Simulation summary

Task: estimate the HSE result for CaAl₂Te₂Se₂ in Pnc2.
Answer: calculated band gap 2.73 eV

Task: estimate the r²SCAN result for BaRh2GaAs in I4mm (+0.5% biaxial strain in the (100) plane).
Answer: calculated band gap 0.00 eV

Q: What does HSE give for MoIr3 in P63/mmc (+2.4% biaxial strain in the (11-20) plane)?
A: The calculated band gap is 0.00 eV.

Task: estimate the HSE result for CdInPSe in R3m (uniaxial strain ∥ [0001]: -4.5%).
Answer: calculated band gap 1.17 eV

Task: estimate the HSE result for ScGa₂AlN₄ in R3̄m (lattice fixed to that of ScIn₂AlN₄).
Answer: calculated band gap 2.37 eV

Q: What does r²SCAN give for Mg3HgS4 in Cmmm (remark: doubtful)?
A: The calculated band gap is 0.60 eV.

Q: What does M06-SX give for LaPtI in P3̄m1 ((0001)-plane biaxial strain: +2.25%, cell clamped out of plane)?
A: The calculated band gap is 1.32 eV.

Q: What does HSE give for BaCa₂S₃ in P3̄m1?
A: The calculated band gap is 3.07 eV.

Task: estimate the LDA result for Al₄SbN₃ in Cm.
Answer: calculated band gap 0.00 eV

Task: estimate the AM05 result for orthorhombic Cd₂SnO₄.
Answer: calculated band gap 0.57 eV

Task: estimate the HSE result for NaKF₂ in R3̄m.
Answer: calculated band gap 8.15 eV

Task: estimate the HSE12+SOC result for AlB2-type ZrB₂ ([112̄0], [11̄00] shear strain component = +2.25%).
Answer: calculated band gap 0.00 eV

Task: estimate the SCAN result for Hf2SnAs3 in P-4m2 (on the lattice of Hf2GeAs3).
Answer: calculated band gap 0.00 eV

Q: What does GGA-PBEsol give for ScIn₂GaN₄ in C2/m?
A: The calculated band gap is 0.91 eV.

Task: estimate the DD-RSH-CAM+SOC result for CsRbH₂Cl₄ in I422.
Answer: calculated band gap 8.96 eV

Task: estimate the GFN1-xTB (tight binding) result for GeSi3C4 in P-4m2 (+3% uniaxial strain along [001]).
Answer: calculated band gap 1.94 eV

Q: What does LDA give for Be₄Zn₄S₇Se in P3m1?
A: The calculated band gap is 2.76 eV.

Task: estimate the GGA-PBEsol result for Au₂ZnSiS₄ in Pmn2₁ (biaxial ε_∥ = -1.2%, (001) plane).
Answer: calculated band gap 1.24 eV

Q: What does v2-sregTM give for Ru₂CoAl₃ in P3̄m1?
A: The calculated band gap is 0.00 eV.

Task: estimate the HSE result for WRu₂Ni in P4/mmm (uniaxial strain ∥ [001]: -2%).
Answer: calculated band gap 0.00 eV

Q: What does HSE give for Ga₃AlSb₄ in Amm2?
A: The calculated band gap is 0.90 eV.

Task: estimate the DD-r2SCANH result for Rb₂La₂SSe₃ in P3m1 (lattice fixed to that of Cs₂La₂SSe₃).
Answer: calculated band gap 3.85 eV

Q: What does HSE give for LaAgSb in I41md?
A: The calculated band gap is 0.00 eV.

Task: estimate the LDA (VWN) result for HfPt₅Al₄ in P4/mmm.
Answer: calculated band gap 0.00 eV

Experimentally, Cs2HfCl6 (Fm-3m) has an optical gap of 5.6 eV (powder, photoluminescence excitation maximum of the intrinsic 375 nm emission).
Task: estimate the LDA result for vacancy-ordered double perovskite Cs₂HfCl₆.
Answer: calculated band gap 3.91 eV

Q: What does HISS give for PbGe₈C in R3m?
A: The calculated band gap is 0.00 eV.

Q: What does r²SCAN give for Sc₂InTe in R3m (lattice fixed to that of Sc₂InSe)?
A: The calculated band gap is 0.00 eV.

Task: estimate the HSE result for Pb₂MnI₆ in P3̄1m.
Answer: calculated band gap 3.20 eV

Task: estimate the BLYP result for MgZn₄S₃Te₂ in Imm2 (uniaxial strain ∥ [100]: -1%).
Answer: calculated band gap 0.98 eV

Experiment gives unstrained Au3Cu (ordered L1_2, Pm-3m) a band gap of 0 eV (metallic, no gap).
Q: What does GGA-PBEsol give for L12-ordered Au₃Cu (uniaxial strain ∥ [111]: -3%)?
A: The calculated band gap is 0.00 eV.

Q: What does HSE give for Rb₄TeSeS₄ in Cm (lattice fixed to that of Cs₄TeSeS₄)?
A: The calculated band gap is 2.08 eV.

Task: estimate the rev-vdW-DF2 result for RbCu3TeSe in P3m1.
Answer: calculated band gap 1.14 eV